Q: What does HSE06@PBE give for a two-dimensional (2D) nanosheet of alpha-SnS (3 layers)?
A: The calculated bandgap is 1.5 eV.
Experimentally, SnS (Pnma) has an optical gap of 1.41 eV (film, 4 layers, 1.8 nm, optical absorbance).

Task: estimate the PBEsol result for Al6As2PSb3 (space group Cm).
Answer: calculated bandgap 0.4 eV

Q: What does PBE0@PBE give for a two-dimensional (2D) nanosheet of SiH (space group P-3m1) (1 layer) (remark: doubtful: differences from other cells or methods may come from unequal k-meshes, smearings or other settings)?
A: The calculated bandgap is 3.6 eV.

Task: estimate the HSE06@PBE result for the (110) surface of Na2HF (space group P4/mmm) (7.0 Å film).
Answer: calculated bandgap 4.6 eV

Q: What does LDA give for a (11-20)-oriented surface of LiBC (space group P63/mmc) (4.1 Å film)?
A: The calculated bandgap is 0.2 eV.

Q: What does PBE0@PBE give for SnGeSi2O8 (space group Pmmm)?
A: The calculated bandgap is 5.0 eV.

Task: estimate the PBE result for a (110)-oriented surface of Ni2AuBi (space group Fm-3m) (4.4 Å film).
Answer: calculated bandgap 0.0 eV

Q: What does LDA give for zinc-blende ZnS (space group F-43m)?
A: The calculated bandgap is 2.2 eV.
In the lab, it shows a band gap of 3.68 eV (cubic, 298 K).